{"formula": "Pb3CdSe4", "sg": "Pm-3m", "xc": "r2SCAN+rVV10", "shear modulus G [GPa]": 29, "E [GPa]": 75}
{"formula": "Co5Ga6", "sg": "Immm", "xc": "r2SCAN", "cell volume per atom [Å^3/atom]": 12.4}
{"formula": "In2O(PO4)", "sg": "P-1", "xc": "DD-r2SCANH with spin-orbit coupling", "bandgap difference (lowest direct − fundamental, DD-r2SCANH) [eV]": 0.24}
{"formula": "inverse spinel zinc orthostannate", "sg": "Imma", "xc": "r2SCAN", "shear modulus G [GPa]": 65, "E [GPa]": 173}
{"formula": "alpha-silicon nitride", "experimental value": "volume 10.49 Å³/atom (diffraction)", "xc": "r2SCAN+rVV10", "cell volume per atom [Å^3/atom]": 10.4}
{"formula": "Ti3AuN", "sg": "Pm-3m", "xc": "r2SCAN", "site magnetic moment (max.) [Bohr magnetons]": 0.25, "μ_0M_s [T]": 0.20, "absolute spin polarisation at the Fermi level [%]": 64, "energy change from FM to the most stable non-FM ordering [meV per magnetic atom]": 8}
{"formula": "orthorhombic germanium selenide", "xc": "r2SCAN+rVV10", "maximum directional lattice thermal conductivity at 300 K from the Boltzmann transport equation with r2SCAN [W/(m·K)]": 9.00}
{"formula": "Cd2V2O7", "sg": "C2/m", "xc": "HSE06, of the electrons alone, at long wavelengths", "n_max − n_min": 0.028, "real part of the refractive index": 1.969}
{"formula": "yttrium scandate", "sg": "Pnma", "experimental value": "YScO3 (amorphous): static permittivity 17 (film)", "xc": "r2SCAN", "static dielectric constant": 26.3}
{"formula": "Zn2VIO7", "sg": "Pc", "xc": "r2SCAN", "aa component of the lattice thermal conductivity tensor at 300 K (BTE with r2SCAN force constants) [W/(m·K)]": 1.95, "lattice thermal conductivity along the b axis at 300 K (BTE, r2SCAN) [W/(m·K)]": 1.26, "lattice thermal conductivity along [001] at 300 K obtained by solving the BTE with r2SCAN force constants [W/(m·K)]": 1.76, "mean free path above which phonons carry half of the heat at 300 K (Boltzmann transport, r²SCAN) [nm]": 12.7, "direction-averaged phonon thermal conductivity of the isotopically pure crystal at 300 K from the Boltzmann transport equation with r2SCAN [W/(m·K)]": 1.66, "Γ_4ph/Γ_total of heat-carrying phonons at 300 K (r2SCAN, BTE) [%]": 14.0}
{"formula": "RbNa7Co2O6", "sg": "C2/m", "xc": "r2SCAN+U", "magnetization M [Bohr magnetons per atom]": 0.00}
{"formula": "Sc3ZrCu2", "sg": "P4/mmm", "xc": "r2SCAN", "formation energy [eV per atom]": -0.16}
{"formula": "CuBe2GaTe4", "sg": "I-4", "xc": "r2SCAN+rVV10", "calculated density [g cm⁻³]": 5.60, "decomposition energy (negative if stable) [meV atom⁻¹]": 13, "cohesive energy E_c [eV per atom]": 3.50}
{"formula": "Nd(OH)2F", "sg": "P2_1/m", "xc": "HSE06", "remark": "4f levels left out", "calculated smallest direct gap [eV]": 6.39, "calculated fundamental gap including spin–orbit effects [eV]": 6.38}
{"formula": "ilmenite-type manganese metastannate", "xc": "Boltzmann equation in r2SCAN+U", "κ_C/(κ_P + κ_C) at T = 300 K (r2SCAN+U phonon BTE) [%]": 3.60, "r2SCAN+U average phonon linewidth-to-frequency ratio at 300 K [%]": 1.9}
{"formula": "V6FeGe", "sg": "Pm-3", "xc": "r2SCAN", "site magnetic moment (max.) [Bohr magnetons]": 1.79, "μ_0M_s [T]": 0.00, "absolute spin polarisation at the Fermi level [%]": 0.00, "energy change from FM to the most stable non-FM ordering [meV per magnetic atom]": -12}